Calculated properties

According to r2SCAN, Nb4CdCaO12 (C2/m) (-0.5% uniaxial strain along [010]) has a volume per atom of 13.0 A^3/atom.

At the BEEF-vdW level, PbTaSe2 (P63/mmc) shows a volume per atom of 25.3 A^3/atom. As measured, PbTaSe2 (P-6m2) has a volume of 23.96 Å³/atom (diffraction).